Computed values

Within MS-PBEl, monoclinic Sr₂FeNbO₆ (space group C2/m) (+2.4% uniaxial strain along [010]) (remark: not the ground state) is found to have a magnetic moment of 0.10 μB per atom.
Within PET-OMat-S (machine-learned potential), rhombohedral ScRh₄In₃ (space group R3̄m) is found to have a volume of 16.8 Å^3/atom.
β-BaHfP₂O₈ was studied in HSE (remark: doubtful: it includes the strain energy of another functional's geometry), where its E_form equals -3.08 eV atom⁻¹.
Within MACE-MPA-0 (machine-learned potential), rhombohedral CdH₁₂TeO₉ (space group R3) is found to have a C44 of 11.14 GPa, a Poisson's ratio (Voigt–Reuss–Hill average) of 0.273, an aggregate compressional wave velocity VP of 4.089 km/s, a transverse acoustic velocity vT in polycrystalline form of 2.285 km/s and a Debye temperature derived from elastic moduli of 353.7 K.
Within BEEF-vdW, monoclinic Ag₂HgSiS₃Se (space group Cm) is found to have a volume of 24.5 Å^3/atom.
Within GGA-PBEsol, Ag2UF6 (space group P-62m) is found to have a volume of 13.7 Å^3/atom.
monoclinic Ru₂Hf₂C₃ (space group C2/m) (+1.5% uniaxial strain along [001]) was studied in r²SCAN, where its first-shell Hf bond distance (max.) equals 2.307 Å and its strain averaged over the two transverse directions equals -0.402 %.
Within PBEsol+DMFT, tetragonal Zr₂VSb (space group P4/mmm) (on the lattice of Zr2NbSb) is found to have a largest local d moment surviving at long times in the paramagnet of 1.002 Bohr magnetons, a largest unscreened (instantaneous) d-shell local moment of 2.082 Bohr magnetons and a mass enhancement m*/m of 1.663.
Within HISS+SOC, orthorhombic VWB₄ (space group Pmmm) (-2% uniaxial strain along [100]) is found to have an electronic density of states near the Fermi level (within about 0.2 eV) of 0.282 states/eV per atom, a strain energy per atom of 6.740 meV atom⁻¹ and a σ (uniaxial, tension positive) of -13.46 GPa.
wurtzite-derived Mg₂PN₃ (-2.4% biaxial strain in the (100) plane) was studied in GGA-PBEsol, where its calculated smallest direct gap equals 4.325 eV.
monoclinic Sr₃Al₂Cd₄ (space group C2/m) was studied in HSE, where its electronic density of states near the Fermi level (within about 0.2 eV) equals 0.402 states/eV per atom.
Within TM, rhombohedral Pb₂ZnSnS₄ (space group R3̄m) (remark: doubtful: it includes the strain energy of another functional's geometry) is found to have an E_form of -0.51 eV atom⁻¹.
Within MACE-MPA-0 (machine-learned potential), cubic Co₃RhAl₄ (space group Im3̄m) is found to have a Hill shear modulus of 110.9 GPa, a Young's modulus (Voigt–Reuss–Hill average) of 279.5 GPa, a C11 of 306.6 GPa, a C12 of 137.7 GPa, a C44 of 133.1 GPa and a Poisson's ratio (Voigt–Reuss–Hill average) of 0.260.
Within GGA-PBEsol, trigonal Zr₆Pb₂O (space group P3̄m1) is found to have a volume of 19.9 Å^3/atom.
C38H40Cl6N6O2S2 (space group P-1) (at 2 GPa) was studied in PET-OMAD-S+D3(BJ) (machine-learned potential), where its volume equals 9.1 Å^3/atom. Experimentally, C38H40Cl6N6O2S2 (P-1) at ambient pressure has a volume of 11.05 Å³/atom (173 K, diffraction).
scrutinyite-type SnO₂ was studied in HSE12s, where its calculated bandgap equals 3.50 eV. In the lab, SnO2 (Pbcn) shows a band gap of 3.74 eV (film, optical transmission).
orthorhombic MoInO₄ (space group Cmmm) was studied in WC, where its largest local magnetic moment (spin contribution) equals 0.633 Bohr magnetons.
Within PET-OMat-S (machine-learned potential), Hf2MnPt9 (space group I4/mmm) (remark: not the ground state) is found to have a volume of 15.9 Å^3/atom.
chalcopyrite LiGaSe₂ (on the lattice of LiAlSe2) was studied in r²SCAN, where its me* equals 0.28 m₀.
Within GW (G₀W₀@HSE06), tetragonal Na₃AlF₆ (space group I4/mmm) is found to have a calculated bandgap of 10.26 eV.
Within rev-vdW-DF2+SOC, trigonal MnS₂ (space group P3̄m1) is found to have an electronic density of states near the Fermi level (within about 0.2 eV) of 0.504 states/eV per atom, a largest local magnetic moment (spin contribution) of 2.732 Bohr magnetons and a largest orbital moment magnitude on any atom of 0.001 Bohr magnetons. Experiment gives MnS2 (pyrite, Pa-3) an ordered moment of 5 μB (for Mn).
Ti2InN (space group P63/mmc) (-2.4% uniaxial strain along [1-100]) was studied in PET-OMAD-S (machine-learned potential), where its volume equals 13.8 Å^3/atom.
Within r²SCAN, orthorhombic VGeO₄ (space group Pmmn) is found to have a magnetic moment of 0.17 μB per atom.
Within v2-sregTM, SNF3 (space group Pnma) is found to have a me* of 0.77 m₀.